Al4Si9P3 (space group P-4m2, tetragonal) by DFT (PBEsol) -> full-QHA αV/3 at 300 K (PBEsol) 2.2 ppm/K, degree of compensation of positive thermal expansion by NTE modes at T = 300 K, calculated with PBEsol 55 %
NaCo2AuO4 (space group P-6m2), temperature: 300 by r2SCAN+U -> average lattice thermal conductivity κL at 300 K without isotope scattering (Boltzmann transport equation, r2SCAN) 38.05 W/(m K), mean relative spectral width of the phonon modes at 300 K from Boltzmann transport theory at the r²SCAN level 0.6 %, mean free path above which phonons carry half of the heat at 300 K (Boltzmann transport, r²SCAN) 41.4 nm
Tl4WMoO8 (space group P1, triclinic) by r2SCAN+rVV10 -> mean atomic volume 18.7 Å³ per atom
Li8GeO6 (space group P6_3cm, hexagonal) by DFT (r2SCAN) -> mean atomic volume 9.2 Å³ per atom [experiment: volume 9.37 Å³/atom (diffraction)]
HoAuCd (space group P-62m, hexagonal) by DFT (PBEsol) -> full-QHA αV/3 at 300 K (PBEsol) 13.5 ppm/K, degree of compensation of positive thermal expansion by NTE modes at T = 300 K, calculated with PBEsol 4 %, PBEsol thermal expansion mismatch with 21 × 10⁻⁶/K (average linear coefficient at 300 K) 8.6 ppm/K
RbAuH4 (space group I4/mcm, tetragonal) by DFT (PBEsol) -> theoretical density 4.82 g/cc
CsBaH3 (space group P4/mbm) by r2SCAN+rVV10 -> mean atomic volume 26.8 Å³ per atom
β-nickel hydride by PBEsol, fully quasi-harmonic -> full-QHA αV/3 at 300 K (PBEsol) 20.1 ppm/K
LiRh4AlGe2 (space group R-3m) by DFT (r2SCAN) -> computed band gap 0.00 eV
PdAu2Zn (space group P4/mmm, tetragonal) by DFT (r2SCAN) -> theoretical density 14.86 g/cc, energy above the lowest-energy combination of other phases -14 meV per atom, atomization energy per atom 3.42 eV/atom, density of states at the Fermi energy 0.17 per eV per atom
NbS2F2 (space group P-1, triclinic) by r2SCAN+rVV10 -> net magnetic moment μ 0.00 μ_B/atom
LiCaBi (space group Pnma, orthorhombic) by r2SCAN+rVV10 (remark: without LO-TO splitting) -> highest phonon wavenumber at q = 0 (without LO–TO splitting) 352 cm-1
HfTi4N5 (space group R-3m, rhombohedral) by DFT (r2SCAN) -> theoretical density 7.36 g/cc, energy above the lowest-energy combination of other phases 30 meV per atom, atomization energy per atom 6.81 eV/atom, density of states at the Fermi energy 0.41 per eV per atom
CsHBr2 (space group P4/mmm, tetragonal) by DFT (PBEsol) -> net magnetic moment μ 0.00 μ_B/atom
Y3ReB7 (space group Cmcm, orthorhombic) by r2SCAN+rVV10, for the best-conducting or the mean polarisation (remark: above a zero of ε1 at 0.65 eV that is too damped to count) -> lowest plasmon resonance energy (max-conductivity or avg. polarization) 18.93 eV
LaCuAl4Si2 (space group P4/mmm, tetragonal) by PBEsol with the coupling to phonons -> Sommerfeld coefficient 12.70 mJ/(mol K²)
PbLuInS4 (space group Pnma, orthorhombic) by DFT (r2SCAN) -> theoretical density 6.44 g/cc
CaInSn2 (space group P4/mmm), wavelength: 633, thickness: 10 by PBE, from the optical spectrum -> Drude plasma frequency 7.30 eV
CsLa3O2N2 (space group Cm, monoclinic) by G0W0@r2SCAN -> minimum over k of Ec(k) − Ev(k) in r2SCAN-based G0W0 1.95 eV, G₀W₀/r²SCAN gap difference Eg(direct) − Eg(fundamental) 0.00 eV
CsClF (space group I4/mmm, tetragonal) by DFT (r2SCAN) -> net magnetic moment μ 0.00 μ_B/atom
LiIrPtAl (space group R3m, rhombohedral) by DFT (r2SCAN) -> computed band gap 0.00 eV
Sr2PdC3 (space group P-3m1, trigonal) by a learned potential, harmonic, on a structure that the potential relaxed and DFT didn't -> lowest Γ-point optical phonon frequency from a machine-learned potential (negative if imaginary) 28 cm-1, ω_max(Γ) (MLIP, no LO-TO splitting) 1434 cm-1, phonon ω_min over cell-doubling q (ML potential, < 0 if imaginary) 13 cm-1, largest imaginary phonon frequency from a machine-learning potential (given as negative, 0 if none) 0 cm-1, upper limit of the phonon spectrum predicted by an ML potential 1481 cm-1, average phonon frequency from a machine-learning interatomic potential 482 cm-1
VSeS3 (space group P-1) by r2SCAN+rVV10 -> formation energy per atom -0.62 eV/atom
SrPdCl6 (space group R-3m, rhombohedral) by r2SCAN+rVV10 -> conduction-band effective mass 0.41 m_0
ScMoO4 (space group C2/m, monoclinic) by DFT (r2SCAN) -> computed minimum direct energy gap 1.01 eV
LiZnI5 (space group Cm, monoclinic) by DFT (r2SCAN) -> theoretical density 3.83 g/cc, atomization energy per atom 1.99 eV/atom
TlPb2Te2Br (space group I4/mmm, tetragonal) by DFT (r2SCAN) -> formation energy per atom -0.64 eV/atom
B8 beryllium telluride by DFT (r2SCAN) -> formation energy per atom 0.10 eV/atom
lithium scandate (space group I4_1/amd, tetragonal) by an optimally tuned hybrid (PBE-based) -> computed Eg^dir − Eg (optimally tuned hybrid) 0.02 eV, tuned SR EXX fraction 27.5 %, spatial spread of the Wannier orbital on which the hybrid functional is tuned 1.06 Å²
Ag4PbSI4 (space group P3m1, trigonal) by PBE0 -> computed band gap 2.58 eV
ZnInCl3 (space group R3m, rhombohedral) by DFT (r2SCAN) -> computed band gap 1.40 eV
KMnTe2 (space group I-4m2, tetragonal) by r2SCAN+rVV10 -> net magnetic moment μ 1.00 μ_B/atom